First-principles data

Task: estimate the LDA result for Be substituting for Mg in MgZnSi2P4 (I-4) (1 in 5).
Answer: calculated largest eigenvalue gap in the neighborhood of the Fermi level 1.285 eV and calculated energy gap between occupied and unoccupied states 1.285 eV

Task: estimate the HSE06 result for V substituting for Hf in HfO2 (P42/nmc) (12.5% V).
Answer: calculated largest eigenvalue gap in the neighborhood of the Fermi level 2.841 eV, calculated energy gap between occupied and unoccupied states 2.841 eV, total spin magnetic moment of the cell 1 Bohr magnetons and highest spin magnetic moment among all atomic sites 0.843 Bohr magnetons
Experiment gives undoped HfO2 (phase not stated) a band gap of 5.8 eV.

Task: estimate the r2SCAN result for Cu₂InAlS₂Se₂ (P1).
Answer: calculated largest eigenvalue gap in the neighborhood of the Fermi level 0.938 eV and calculated energy gap between occupied and unoccupied states 0.938 eV

Task: estimate the vdW-DF3-opt2 result for KYO₂ (P6₃/mmc).
Answer: calculated largest eigenvalue gap in the neighborhood of the Fermi level 4.098 eV and calculated energy gap between occupied and unoccupied states 4.098 eV

Task: estimate the PBEsol result for the point defect Bi_Se in CsPSSe₂ (Immm) (1 in 16) (remark: doubtful).
Answer: calculated largest eigenvalue gap in the neighborhood of the Fermi level 0.270 eV

Q: What does LDA give for tellurium trioxide (TeO₃) (R-3c)?
A: The calculated largest eigenvalue gap in the neighborhood of the Fermi level is 1.393 eV and the calculated energy gap between occupied and unoccupied states is 1.393 eV.
Experimentally, it has a band gap of 3.25 eV (VF3-type rhombohedral (phase I, beta-TeO3), powder).

Task: estimate the HSE06 result for the point defect Mg_Bi in bismuth oxytelluride (Bi₂O₂Te) (I4/mmm) (1 in 10) (remark: doubtful: the cell isn't fully relaxed).
Answer: calculated largest eigenvalue gap in the neighborhood of the Fermi level 0.330 eV and calculated energy gap between occupied and unoccupied states 0.000 eV

Q: What does GFN1-xTB (tight binding) give for the point defect P_Se (next to 2 Mo and 1 Zr) in a sheet of ZrMoSe₄ (1 in 24) (remark: doubtful: a missing or small moment may come from starting with too little spin, or none)?
A: The calculated largest eigenvalue gap in the neighborhood of the Fermi level is 0.353 eV and the calculated energy gap between occupied and unoccupied states is 0.000 eV.

Q: What does evGW0@r2SCAN give for the point defect Se_Te (q = 0) (site 2 of 2) in Ge₇S₃Se₂Te₂ (Cm) (42-atom cell) (remark: doubtful)?
A: The calculated largest eigenvalue gap in the neighborhood of the Fermi level is 0.243 eV and the calculated energy gap between occupied and unoccupied states is 0.243 eV.

Q: What does HISS give for the point defect S_Se in BeZnSe₂ (P-4m2) (1 in 16)?
A: The calculated largest eigenvalue gap in the neighborhood of the Fermi level is 3.856 eV and the calculated energy gap between occupied and unoccupied states is 3.856 eV.

Q: What does r2SCAN give for Cd substituting for Au in K4AuCuAs2 (C2/m) (1 in 4)?
A: The calculated largest eigenvalue gap in the neighborhood of the Fermi level is 1.142 eV and the calculated energy gap between occupied and unoccupied states is 0.000 eV.

Q: What does r2SCAN+D3(BJ) give for Hg₂Zn₄S₃Se₃ (P3m1)?
A: The calculated largest eigenvalue gap in the neighborhood of the Fermi level is 0.960 eV and the calculated energy gap between occupied and unoccupied states is 0.960 eV.

Task: estimate the M06-SX result for Ag₂SiS₃ (P2₁/c).
Answer: calculated largest eigenvalue gap in the neighborhood of the Fermi level 2.757 eV and calculated energy gap between occupied and unoccupied states 2.757 eV

Task: estimate the PBEsol result for BaH₂O₇Br₂ (C2/c).
Answer: calculated largest eigenvalue gap in the neighborhood of the Fermi level 3.943 eV and calculated energy gap between occupied and unoccupied states 3.943 eV

Q: What does r2SCAN give for the point defect Cd_Hg (site 2 of 3) in Hg₃Zn₃SeTe₅ (Pm) (1 in 6)?
A: The calculated largest eigenvalue gap in the neighborhood of the Fermi level is 0.409 eV and the calculated energy gap between occupied and unoccupied states is 0.409 eV.

Q: What does HISS give for MgCoCuO₄ (Imma)?
A: The calculated largest eigenvalue gap in the neighborhood of the Fermi level is 2.371 eV, the calculated energy gap between occupied and unoccupied states is 2.371 eV and the highest spin magnetic moment among all atomic sites is 1.139 Bohr magnetons.

Q: What does LAK give for GaAl2BAs4 (Pmm2)?
A: The calculated largest eigenvalue gap in the neighborhood of the Fermi level is 1.243 eV and the calculated energy gap between occupied and unoccupied states is 1.243 eV.

Q: What does PBE0 give for Be substituting for Mg (6-fold site) in Mg2PdO4 (Imma) (1 in 16)?
A: The calculated largest eigenvalue gap in the neighborhood of the Fermi level is 3.251 eV and the calculated energy gap between occupied and unoccupied states is 3.251 eV.

Q: What does SCAN+rVV10 give for CdHg3Zn4Te8 (Pmm2)?
A: The calculated largest eigenvalue gap in the neighborhood of the Fermi level is 0.258 eV and the calculated energy gap between occupied and unoccupied states is 0.258 eV.

Q: What does SOGGA give for the point defect V_Ge (q = 0) in MgY₂GeO₆ (R-3) (40-atom cell)?
A: The calculated largest eigenvalue gap in the neighborhood of the Fermi level is 4.365 eV and the calculated energy gap between occupied and unoccupied states is 0.000 eV.

Q: What does HSE06 give for Cu₂CoCrO₄ (C2/m)?
A: The calculated largest eigenvalue gap in the neighborhood of the Fermi level is 2.623 eV, the calculated energy gap between occupied and unoccupied states is 2.623 eV and the highest spin magnetic moment among all atomic sites is 2.827 Bohr magnetons.

Task: estimate the HSE06 result for the point defect Ta_Ge in α-PbO2-type germanium dioxide (25% Ta).
Answer: calculated largest eigenvalue gap in the neighborhood of the Fermi level 3.994 eV and calculated energy gap between occupied and unoccupied states 0.000 eV
Measurements on undoped GeO2 (rutile, P42/mnm) find a band gap of 4.68 eV (10 K, optical absorption).

Q: What does DD-r2SCANH give for Ba2LaNbO6 (C2/m)?
A: The calculated largest eigenvalue gap in the neighborhood of the Fermi level is 5.453 eV and the calculated energy gap between occupied and unoccupied states is 5.453 eV.

Q: What does AM05 give for Cd₂Zn₄S₃Se₃ (P3m1)?
A: The calculated largest eigenvalue gap in the neighborhood of the Fermi level is 0.836 eV and the calculated energy gap between occupied and unoccupied states is 0.836 eV.